Simulation summary

V2S5 (I4/mmm, tetragonal) was studied in DFT-PBE, where its average DOS within approximately ±0.2 eV of the Fermi level equals 0.674 states/eV per atom and its energy relative to the Cmmm phase equals 56.88 meV atom⁻¹. Ta5SbAs3 (Cm, monoclinic) was studied in DFT-r2SCAN, where its average DOS within approximately ±0.2 eV of the Fermi level equals 0.312 states/eV per atom. Hf2TiRuN4 (Pmmm) was studied in DFT (LDA), where its average DOS within approximately ±0.2 eV of the Fermi level equals 0.485 states/eV per atom. η2-AlCu (C2/m) (+1.5% uniaxial strain along [001]) was studied in DFT (LDA), where its average DOS within approximately ±0.2 eV of the Fermi level equals 0.202 states/eV per atom, its energy relative to the unstrained structure equals 1.431 meV atom⁻¹ and its uniaxial tensile stress (negative in compression) equals 2.475 GPa. Within DFT-PBEsol, Ru4HfNbSi4 (P4/mmm, tetragonal) is found to have an average DOS within approximately ±0.2 eV of the Fermi level of 0.646 states/eV per atom. Within DFT-PBE, SnPtTe4 (P2/m) (+1.2% uniaxial strain along [010]) is found to have an average DOS within approximately ±0.2 eV of the Fermi level of 0.352 states/eV per atom, an energy relative to the unstrained structure of 0.996 meV atom⁻¹ and a uniaxial tensile stress (negative in compression) of 0.828 GPa. PtAu7 (Fm-3m, cubic) was studied in DFT (LDA), where its average DOS within approximately ±0.2 eV of the Fermi level equals 0.298 states/eV per atom. Ni3Sn4 (C2/m, monoclinic) (-1% biaxial strain in the (100) plane) was studied in DFT-PBEsol, where its average DOS within approximately ±0.2 eV of the Fermi level equals 0.391 states/eV per atom, its energy relative to the unstrained structure equals 2.211 meV atom⁻¹ and its mean in-plane stress σ∥ (positive = tensile) equals -1.994 GPa. TaMo2B6 (P6/mmm, hexagonal) was studied in revTPSS, where its average DOS within approximately ±0.2 eV of the Fermi level equals 0.479 states/eV per atom. Ru5Ir (R32, rhombohedral) was studied in DFT-PBEsol, where its average DOS within approximately ±0.2 eV of the Fermi level equals 0.818 states/eV per atom. Within DFT-PBEsol, bcc Fe (-1.5% biaxial strain in the (001) plane) is found to have an average DOS within approximately ±0.2 eV of the Fermi level of 0.962 states/eV per atom, an average band velocity magnitude at EF of 4.021 10⁵ m/s, a spin polarisation in the vicinity of the Fermi level of 46.22 % and a largest atomic spin magnetic moment of 2.188 μB. In experiments on unstrained Fe (Im-3m), the ordered moment is 2.2 μB (for Fe, neutron scattering). Within DFT-PBE, Ni3Cu3Sn2 (Amm2, orthorhombic) (-3% biaxial strain in the (001) plane) is found to have an average DOS within approximately ±0.2 eV of the Fermi level of 0.550 states/eV per atom, an energy relative to the unstrained structure of 15.97 meV atom⁻¹ and a mean in-plane stress σ∥ (positive = tensile) of -6.067 GPa. rock-salt NbC (Fm-3m, cubic) (on the lattice of NbN) was studied in DFT-PBE, where its average DOS within approximately ±0.2 eV of the Fermi level equals 0.353 states/eV per atom, its average band velocity magnitude at EF equals 8.293 10⁵ m/s, its GH equals 225.8 GPa, its aggregate Young's modulus Y (VRH) equals 560.1 GPa, its elastic stiffness constant C11 equals 791.8 GPa and its elastic stiffness constant C12 equals 143.0 GPa. When unstrained NbC (Fm-3m) is measured, the shear modulus is 167 GPa (average shear modulus) and the Young's modulus is 580 GPa. When unstrained NbC (rock salt, Fm-3m) is measured, the C11 is 620 GPa (single crystal) and the C12 is 200 GPa (single crystal). Within DFT (LDA), TaNbCN (P4/mmm, tetragonal) (-1.2% biaxial strain in the (001) plane) is found to have an average DOS within approximately ±0.2 eV of the Fermi level of 0.381 states/eV per atom and an average band velocity magnitude at EF of 8.695 10⁵ m/s. Within DFT-PBE, NbWSe2Te2 (P-6m2, hexagonal) is found to have an average DOS within approximately ±0.2 eV of the Fermi level of 0.574 states/eV per atom. Within SCAN, Li2IrOsO6 (R-3, rhombohedral) (-3% biaxial strain in the (0001) plane) is found to have an average DOS within approximately ±0.2 eV of the Fermi level of 0.430 states/eV per atom. Within AM05, Mg (Im-3m, cubic) is found to have an average DOS within approximately ±0.2 eV of the Fermi level of 0.410 states/eV per atom, an average band velocity magnitude at EF of 11.63 10⁵ m/s, an elastic stiffness constant C11 of 34.75 GPa, an elastic stiffness constant C12 of 36.30 GPa and an elastic stiffness constant C44 of 37.54 GPa. CoO (P42/mmc, tetragonal) was studied in DFT-r2SCAN, where its average DOS within approximately ±0.2 eV of the Fermi level equals 0.949 states/eV per atom, its average band velocity magnitude at EF equals 1.757 10⁵ m/s, its spin polarisation in the vicinity of the Fermi level equals -75.96 % and its largest atomic spin magnetic moment equals 0.332 μB. As measured, CoO (rock salt, Fm-3m) has an ordered moment of 3.8 μB (for Co). V2NiGaN (P4/mmm, tetragonal) (on the lattice of Mn2NiGaN) was studied in BLYP, where its average DOS within approximately ±0.2 eV of the Fermi level equals 0.581 states/eV per atom and its largest atomic spin magnetic moment equals 0.000 μB. Within DFT-PBEsol, Pb2SnGe (P-4m2, tetragonal) (-3% uniaxial strain along [110]) is found to have an average DOS within approximately ±0.2 eV of the Fermi level of 0.202 states/eV per atom, an average band velocity magnitude at EF of 6.881 10⁵ m/s, an energy relative to the unstrained structure of 2.188 meV atom⁻¹ and a uniaxial tensile stress (negative in compression) of -0.726 GPa. V2W2CN3 (Pmm2, orthorhombic) (+1% biaxial strain in the (001) plane) was studied in DFT-r2SCAN, where its average DOS within approximately ±0.2 eV of the Fermi level equals 0.282 states/eV per atom. Within DFT-r2SCAN, SrMoO3 (Pm-3m, cubic) (at 20 GPa) is found to have an average DOS within approximately ±0.2 eV of the Fermi level of 0.317 states/eV per atom. A freestanding sheet of YCI was studied in revPBE, where its average DOS within approximately ±0.2 eV of the Fermi level equals 0.297 states/eV per atom. Within DFT-PBEsol, BiFeO3 (R3c) (+1% biaxial strain in the (0001) plane) (remark: not the ground state) is found to have an average DOS within approximately ±0.2 eV of the Fermi level of 0.615 states/eV per atom, a spin polarisation in the vicinity of the Fermi level of -61.61 %, a largest atomic spin magnetic moment of 2.859 μB, an energy relative to the unstrained structure of 1.661 meV atom⁻¹ and a mean in-plane stress σ∥ (positive = tensile) of 2.513 GPa. As measured, unstrained BiFeO3 (R3c) has an ordered moment of 3.75 μB (for Fe).